Simulation summary

Crystal & Space group & Case & Method & Result & lab value \\
\hline
Y3CdO & Pm-3m, No. 221 & - & DFT (r2SCAN) & magnetization M 0.00 μ_B/atom & - \\
columbite-type ZrTi2O6 & - & - & hybrid DFT (HSE06) & calculated lowest direct bandgap 4.86 eV & - \\
CsCu2I3 & Cmcm & - & hybrid DFT (HSE06) & calculated bandgap 3.47 eV & - \\
double perovskite Ba2YSbO6 & - & - & hybrid DFT (HSE06) & calculated bandgap 5.84 eV & - \\
ferruccite (sodium borofluoride) & - & - & DFT (PBEsol) & cell volume per atom 12.2 Å^3/atom & volume 12.11 Å³/atom (diffraction) \\
LaCd3 & Cmcm, No. 63 & - & DFT (r2SCAN) & magnetization M 0.00 μ_B/atom & - \\
MnP-type PdSn & - & - & r2SCAN+rVV10 & calculated density 9.75 g/cm³; cohesion energy 4.49 eV atom⁻¹; density of states at the Fermi level 0.236 per eV per atom & - \\
CaMg4Ag2Ge2 & P4/mmm, No. 123 & - & DFT (r2SCAN) & formation enthalpy -0.34 eV atom⁻¹ & - \\
ilmenite-type zinc metagermanate & - & - & DFT (r2SCAN) & calculated density 6.26 g/cm³; energy relative to competing phases 10 meV atom⁻¹; cohesion energy 4.53 eV atom⁻¹ & - \\
Na2SrS2 & P-3m1 & - & hybrid DFT (HSE06) & calculated lowest direct bandgap 4.02 eV & - \\
CaGaN & P4/nmm, No. 129 & - & r2SCAN, from the optical spectrum & Drude plasma frequency 4.22 eV & - \\
K5AuP2 & P63/mmc & - & r2SCAN+rVV10 & formation enthalpy -0.49 eV atom⁻¹ & - \\
Ga2NbSbO8 & P2 & - & DFT (r2SCAN) & electron effective mass 0.71 m_e & - \\
Ba2CuN2 & I4/mmm, No. 139 & - & DFT (PBE) & calculated density 5.58 g/cm³; energy relative to competing phases 87 meV atom⁻¹; cohesion energy 3.90 eV atom⁻¹; density of states at the Fermi level 0.54 per eV per atom & - \\
thortveitite-type scandium digermanate & - & - & hybrid DFT (HSE06) & cell volume per atom 12.5 Å^3/atom & - \\
LuPt2Au & P4/mmm, No. 123 & - & DFT (PBEsol) & resistivity of a square wire of width 8 nm at room temperature 39.7 uOhm cm & - \\
Pd4AuTl2Se2 & P4/mmm, No. 123 & - & phonons alone in r2SCAN, at 300 K & r2SCAN electron mean free path at room temperature 4.8 nm & - \\
Rb2Cd5O6 & P2/c, No. 13 & temperature: 300 & Boltzmann equation in PET-MAD, on a structure that the potential relaxed and DFT didn't & off-diagonal fraction κ_OD/κ_L at room temperature (phonon Boltzmann transport, MLFF) 27 %; Γ_4ph/Γ_total of heat-carrying modes (300 K, BTE, ML potential) 10 %; Λ_50 at room temperature (phonon BTE, MLIP) 8.9 nm & - \\
antiperovskite Co3SnN & - & - & DFT (r2SCAN) & current spin polarization 34 %; min. plasma freq. over all directions 3.08 eV; ω_p (maximum over directions) 3.08 eV; ρ × λ 15.1 10⁻¹⁶ Ω m²; ρλ along the best axis 15.1 10⁻¹⁶ Ω m²; resistivity scaling figure of merit ρ_0 × λ (worst axis) 15.1 10⁻¹⁶ Ω m² & - \\
Cs2YAcO4 & P3m1, No. 156 & - & DFT (PBEsol) & magnetization M 0.00 μ_B/atom & - \\
FePSe & P21/c, No. 14 & - & DFT (r2SCAN) & calculated density 6.31 g/cm³; cohesion energy 3.91 eV atom⁻¹ & density 6.2 g/cm³ (arsenopyrite type, 298 K, X-ray density) \\
AlSnO(BO3) & Pnma & - & an independent-particle absorption spectrum (r2SCAN, shifted to HSE06's gap) & refractive-index anisotropy at 589 nm 0.215; 589 nm refractive index 2.06; calculated optical absorption edge minus bandgap 0.35 eV & - \\
cubic KSF & Fm-3m, No. 225 & - & hybrid DFT (HSE06) & calculated bandgap 9.73 eV & optical gap 9.6 eV (powder, 7.3 K, exciton peak in synchrotron VUV luminescence excitation spectrum) \\
Cs2LiRhBr6 & P-3m1, No. 164 & - & r2SCAN+rVV10 & cell volume per atom 30.2 Å^3/atom & - \\